Simulation summary

crystal, space group, case, method, remark, result, measured
SbPO4, P21/m, -, r²SCAN+D4, -, mean atomic volume 13.6 Å³ per atom, -
LaBiOSe2, P21/m, -, HSE06, -, calculated electronic band gap 1.02 eV, -
SmZrSb, I4/mmm, -, r²SCAN, 4f moments left out; the magnetic order is undecided, magnetic moment 0.17 μB per atom, -
Co2TeO6, P312, -, r²SCAN+U, -, maximum local moment m_max 2.62 μB; saturation magnetization 0.50 T; energy of the lowest non-ferromagnetic order relative to the ferromagnetic state 8 meV per magnetic atom, -
Ti2RuRh, Fm-3m, -, r²SCAN, -, ρ_calc 8.56 g/cm3; cohesion energy 6.07 eV/atom; electronic DOS g(E_F) 0.834 per eV per atom, -
CuBeS2, I-42d, -, PBE, -, formation energy from the elements -0.56 eV/atom, -
LiOsO2F2, P2/c, -, a test of r²SCAN's magnetic order (no splitting calculated), -, average altermagnetic splitting ⟨ΔE⟩ from HSE06 0.000 eV, -
MnCl (manganese monochloride), R-3m, -, r²SCANh, -, magnetic moment 0.00 μB per atom, -
Na6CaSe4, P63mc, -, r²SCAN+rVV10, -, mean atomic volume 26.7 Å³ per atom, -
Sr2FeO3, Immm, -, r²SCAN+U+rVV10, -, formation energy from the elements -2.59 eV/atom, -
CaLuPt2P2, P63/mmc, -, r²SCAN, -, magnetic moment 0.00 μB per atom, -
Li3FeF6 (lithium hexafluoroferrate(III)), C2/m, -, r²SCAN, -, ρ_calc 3.15 g/cm3; cohesion energy 4.39 eV/atom, -
cubic sodium selenoantimonate, I-43m, -, r²SCAN, -, mean atomic volume 26.3 Å³ per atom, volume 26.38 Å³/atom (diffraction)
Ni2ZnSb, Fm-3m, -, r²SCAN, -, mean atomic volume 13.6 Å³ per atom, -
BaCrAs2, Imm2, -, PBE, -, magnetic moment 0.00 μB per atom, -
LiPaO3, P63/mmc, -, r²SCAN, -, B_0 194 GPa, -
Sc2OsRh, Fm-3m, (110) surface, r²SCAN, -, specific surface energy 2.13 J/m2, -
AgNiCoF6, P42/m, -, r²SCAN+U, -, ρ_calc 4.89 g/cm3; formation energy with respect to competing phases 42 meV/atom, -
Sn2SeCl2, P-3m1, -, HSE06, -, calculated E_g^dir 1.50 eV, -
U4FeSi3, I4/mcm, -, r²SCAN, -, magnetic moment 0.18 μB per atom, -
Y2FeN3, Immm, -, r²SCAN, -, calculated electronic band gap 0.92 eV, -
CuInF6, Pnn2, -, r²SCAN, -, formation energy from the elements -2.20 eV/atom, -
Li2SrGe, Pmmn, -, PBE, -, mean atomic volume 23.2 Å³ per atom, -
Ba2VSeS4, P-1, "gap: HSE06, wavelength: 589, thickness: 500", r²SCAN+rVV10, -, calculated Kane energy at the minimum direct band gap 0.07 eV, -
Mg2Al4Te3S5, P1, -, r²SCAN, -, calculated electronic band gap 2.70 eV, -
LuThTaO6, P-6, -, r²SCAN, -, magnetic moment 0.00 μB per atom, -
Hf3Co4NiB2, P4/mbm, "double counting: fixed, kelvin: 600", "PBEsol+DMFT at 600 K with a fixed double counting, paramagnetic", -, "DMFT gap in the paramagnetic phase 0.0 eV; DMFT mass enhancement 1.4; electronic specific heat coefficient γ per formula unit from dynamical mean-field theory 24.6 mJ/(mol K²); largest long-time local moment (z component, paramagnetic DMFT) 0.2 μB; max. local √⟨m_z²⟩ (DMFT) 1.45 μB", -
RbBiHf2O6, Amm2, -, HSEsol, -, calculated electronic band gap 4.64 eV, -
TaNb3S2, P4mm, -, r²SCAN+rVV10, -, formation energy from the elements -0.79 eV/atom, -
LaAu2GaGe, I4mm, -, r²SCAN, -, B_0 100 GPa, -
Fe5Al3O12, P1, -, r²SCAN, -, calculated electronic band gap 1.36 eV, -
EuGe, P4/mmm, -, PBE, -, mean atomic volume 24.9 Å³ per atom, -